Simulation summary

Within MS1, B2 IrAl (+3% [110] uniaxial strain) is found to have a volume of 14 Å3/atom.

rhombohedral ordered ZnS₀.₅Se₀.₅ [No. 160] (under 1.5 GPa) was studied in Stillinger-Weber (force field), where its volume equals 21 Å3/atom.

Within CHGNet 0.3.0+D3(BJ) (machine-learned potential), monoclinic C₆H₄Br₂O₂Se [No. 7] (under 2 GPa) is found to have a volume of 12 Å3/atom. Measurements on C6H4Br2O2Se (Pc) at ambient pressure find a volume of 13.96 Å³/atom (120 K, diffraction).

rhombohedral Cl6 In1 K1 Ti1 Tl1 [No. 146] was studied in MACE-MPA-0 (machine-learned potential), where its volume equals 31 Å3/atom.

C10H10Cl4N2Pt [C2/m] was studied in PET-MAD-S 1.6+D3(BJ) (machine-learned potential), where its volume equals 11 Å3/atom. In experiments on C10H10Cl4N2Pt (C2/m), the volume is 11.74 Å³/atom (173 K, diffraction).

YCr2AlO6 [R3] (R3 order with 100% unlike pairs) was studied in PET-OMat-S+D3(BJ) (machine-learned potential), where its volume equals 11 Å3/atom.

Within DFT (PBEsol), monoclinic Ag5 Sc1 [No. 12] is found to have a volume of 17 Å3/atom.

Within DFT (r2SCAN), KGaBr6 [P1] (-1% uniaxial strain along [001]) is found to have a volume of 38 Å3/atom.

Within PET-MAD-S 1.6 (machine-learned potential), tetragonal Au1 Br6 Cu1 K2 [No. 139] is found to have a volume of 31 Å3/atom.

Within r2SCAN+D3(BJ), orthorhombic ordered TiW₀.₅Mo₀.₅S₄ [No. 44] is found to have a volume of 18 Å3/atom.

orthorhombic arsenic trifluoride (AsF₃) [No. 40] was studied in rev-vdW-DF2, where its volume equals 16 Å3/atom.

SrTlO6I [P312] (-2% uniaxial strain along [1-100]) was studied in DFT (PBEsol), where its volume equals 15 Å3/atom.

tetragonal Ag1 B2 Cu1 Se4 [No. 82] was studied in DFT (PBEsol), where its volume equals 18 Å3/atom.

tetragonal Cu1 Ni1 Rh8 [No. 123] was studied in DFT (PBEsol), where its volume equals 13 Å3/atom.

Within SevenNet-l3i5 (machine-learned potential), rhombohedral Bi1 Fe1 Nb1 O6 Sr1 [No. 146] is found to have a volume of 14 Å3/atom.

Ga2In2B2AsSb5 [Pmm2] (at 4.5 GPa) was studied in DFT (r2SCAN), where its volume equals 24 Å3/atom.